Calculated properties

[PET-MAD-S 1.6 (machine-learned potential)] WMo2 (Fmmm): volume per atom = 15.9 Å^3/atom
[DFT (PBEsol)] orthorhombic MoNiCuAl (Pmmm, No. 47): volume per atom = 12.8 Å^3/atom
[SevenNet-l3i5 (machine-learned potential)] hexagonal Ta2NbVC4 (P-6m2, No. 187), 1 + 1 superlattice: elastic stiffness c44 = 73.18 GPa
[DFT (PBEsol)] orthorhombic ordered Ba1.5Sr0.5Sb (Immm, No. 71): calculated band gap Eg = 0.00 eV
[SevenNet-l3i5 (machine-learned potential)] Zn4Se2TeS (Pm), 2 + 2 superlattice: volume per atom = 24.3 Å^3/atom
[rigid-ion Morse (force field)] cubic BaZrO3 (Pm-3m): volume per atom = 14.8 Å^3/atom [observed: volume = 14.73 Å³/atom (diffraction)]
[DFT (PBEsol)] monoclinic ordered Mg0.5Cd0.5Se0.5S0.5 (Pc, No. 7), 2 + 2 superlattice: mass density = 4.066 g/cm^3, mean nearest-neighbor separation = 2.494 Å, unit-cell edge length a = 7.194 Å, b-axis length = 8.305 Å, lattice constant c = 7.194 Å, β (conventional cell) = 109.7 °
[DFT (PBEsol)] monoclinic Ag2InSn (P2/m, No. 10), 3 + 3 superlattice: volume per atom = 20.6 Å^3/atom
[DFT (LDA)] monoclinic ordered Zr0.5Ti0.5Cl4 (P2, No. 3), 1 + 1 superlattice: electron effective mass m* = 4.18 mₑ
[DFT (PBEsol)] orthorhombic TiMo2RuCN (Imm2, No. 44), 1 + 1 superlattice: calculated band gap Eg = 0.00 eV
[DFT (PBEsol)] trigonal ordered Hf0.5Zr0.5CrCN (P3m1, No. 156), 1 + 1 superlattice (remark: not the ground state): E_f = -0.44 eV/atom
[PBE+D3(BJ)] ordered In0.5Ga0.5Se0.5Te0.5, two-dimensional crystal, two layers, turned 180°, Se over In: unit-cell edge length a = 4.037 Å, mean nearest-neighbor separation = 2.638 Å, thickness between the outermost atoms = 13.67 Å, spacing d between monolayer centers in the bilayer = 8.420 Å
[PET-OMat-S (machine-learned potential)] orthorhombic MnPtSe2 (Pmma, No. 51) (remark: doubtful: it relaxed to a cell whose proportions differ from the given one's by over 8%): Hill shear modulus = 13.71 GPa, Young's modulus E in the Hill approximation = 37.08 GPa, maximum phonon frequency at Γ (simulation cell) = 247.3 1/cm
[PET-MAD-S 1.6 (machine-learned potential)] monoclinic ordered Hf0.5Zr0.5TiN (Pm, No. 6), 1 + 1 superlattice: volume per atom = 13.9 Å^3/atom
[DFT (PBEsol)] monoclinic Al3Ga3P4As2 (Cm, No. 8), 1 + 1 superlattice: mass density = 3.699 g/cm^3, mean nearest-neighbor separation = 2.374 Å, unit-cell edge length a = 20.24 Å, b-axis length = 3.900 Å, lattice constant c = 6.411 Å, β (conventional cell) = 90.00 °
[DFT (LDA)] Co4NiCu3 (P2) (remark: doubtful: it includes the strain energy of another functional's geometry): E_f = 0.16 eV/atom
[DFT (PBE)] monoclinic ScVAlAs (Pm, No. 6): E_f = -0.41 eV/atom
[DFT (PBEsol)] trigonal MnSnNP (P3m1, No. 156): E_f = 0.04 eV/atom
[PBE0] trigonal ordered CsTaSe1.5S1.5 (P3m1, No. 156), 1 + 1 superlattice: calculated band gap Eg = 1.64 eV
[DFT (LDA)] HfSe2 (hafnium(IV) selenide), two-dimensional crystal, two layers, turned 180°, Se over Hf: calculated lowest direct bandgap = 1.325 eV
[PBE+D3(BJ)] Ge4S4Se3Te (P3m1): mass density = 5.125 g/cm^3, mean nearest-neighbor separation = 2.513 Å, unit-cell edge length a = 3.504 Å, lattice constant c = 23.87 Å, mean Ge–neighbor distance (6 nearest neighbors) = 2.538 Å
[DFT (PBE)] trigonal Co3Ni3N2 (P321, No. 150), 1 + 1 superlattice: electronic density of states near the Fermi level (within about 0.4 eV) = 0.995 states/eV per atom, spin polarisation of the electronic states near the Fermi level = -27.53 %, largest local magnetic moment (spin contribution) = 0.688 μB
[PET-OMAD-S (machine-learned potential)] CuGaSeS (P-4), 2 + 2 superlattice: E_f = -0.53 eV/atom
[GW (G₀W₀@PBEsol)] trigonal Ga2AlAs3 (P3m1, No. 156): calculated band gap Eg = 1.40 eV